| formula | symmetry | system | functional | remark | result | experiment |
|---|---|---|---|---|---|---|
| Cd1 Ge2 Mg1 P4 | #160 | SL with (m, n) = (1, 1) | MGGAC | - | calculated band gap 0.00 eV | - |
| tetragonal barium titanium oxide | - | - | DD-PBE0 | - | calculated band gap 3.34 eV | band gap 3.3 eV (perovskite, approximate) |
| Ga1 Rh1 Zn2 | #11 | - | DFT-r2SCAN | - | volume 14.1 Å³/atom | - |
| Au1 Ga2 Pd1 Zr2 | #164 | SL with (m, n) = (2, 2) | DFT-HSE06 | - | bulk modulus 133 GPa | - |
| Cu3 Ga2 Hf2 Ni1 | #156 | - | DFT-PBEsol | - | volume 14.6 Å³/atom | - |
| B1 C1 Ga2 Hf4 | #160 | SL with (m, n) = (2, 2) | DFT-r2SCAN | - | energy of formation -0.64 eV/atom | - |
| 2H-zinc(II) sulfide | - | - | WC | - | elastic constant C33 141.8 GPa; elastic constant C44 29.33 GPa; Poisson's ratio (Hill average) 0.304; longitudinal speed of sound in a polycrystal 5.338 km/s; transverse speed of sound in a polycrystal 2.832 km/s; elastic Debye temperature 348.6 K | C33 140.8 GPa, C44 29 GPa (single crystal, ultrasonic), Poisson's ratio 0.31 (single crystal); ZnS (F-43m): transverse speed of sound 2.78 km/s (from the shear modulus and density); ZnS (phase not stated): Debye temperature 315 K (calorimetric, limit T to 0 K); ZnS (sphalerite, F-43m): longitudinal speed of sound 5.31 km/s |
| Al1 Hf1 N1 Ti2 | #63 | - | PET-OMat-S (machine-learned potential) | - | bulk modulus 140 GPa | - |
| MgCu2SnSe2S2 | P222 | 2 + 2 superlattice | DFT-HSE06 | - | calculated band gap 0.81 eV | - |
| ordered Si0.5Ge0.5O2 | #82 | SL with (m, n) = (3, 3) | PET-MAD-S 1.6 (machine-learned potential) | - | volume 15.3 Å³/atom | - |
| orthorhombic germanium(II) sulfide | #62 | - | DFT-r2SCAN | doubtful: it includes the strain energy of another functional's geometry | energy of formation -0.28 eV/atom | formation enthalpy -69 kJ/mol (orthorhombic) |
| Cd1 Pb2 S2 Se2 Sn1 | #6 | SL with (m, n) = (3, 3) | DFT-r2SCAN | - | volume 25.9 Å³/atom | - |